An isolated sheet of BiSbSe3 (R3m) (3-layer-thick film) was studied in MS2 (remark: doubtful), where its valence band maximum below the vacuum level equals 5.28 eV.
Within DFT-PBEsol, the (11-20) surface of wurtzite CdSe (P63mc) (4.3 Å film) is found to have a valence band maximum below the vacuum level of 5.89 eV. In the lab, CdSe (P63mc) shows an ionisation energy of 6.62 eV (photoemission).